First-principles data

When Ti (Im-3m) is measured, the volume is 17.68 Å³/atom (298 K, diffraction). LDA gives bcc Ti an average volume per atom of 16 Å³/atom.